Benchmark for K2TeO3 (P-3)

Volume. Calculations give 19.52 Å³/atom with r2SCAN+rVV10, 21.13 Å³/atom with MACE-MPA-0 (machine-learned potential), 20.01 Å³/atom with r2SCANh, 20.65 Å³/atom with HSE06, 19.88 Å³/atom with PBEsol, 21.37 Å³/atom with PBE, 19.83 Å³/atom with SCAN, 20.12 Å³/atom with r2SCAN and 20.08 Å³/atom with PET-OMat-S+D3(BJ) (machine-learned potential). In the lab it is 20.11 Å³/atom (diffraction).

Lattice constant a. Calculations give 6.283 Å with PBEsol and 6.292 Å with r2SCAN. Measurements give 6.279 Å (diffraction).

Lattice constant c. Calculations give 7.032 Å with r2SCAN and 6.976 Å with PBEsol. In the lab it is 7.069 Å (diffraction).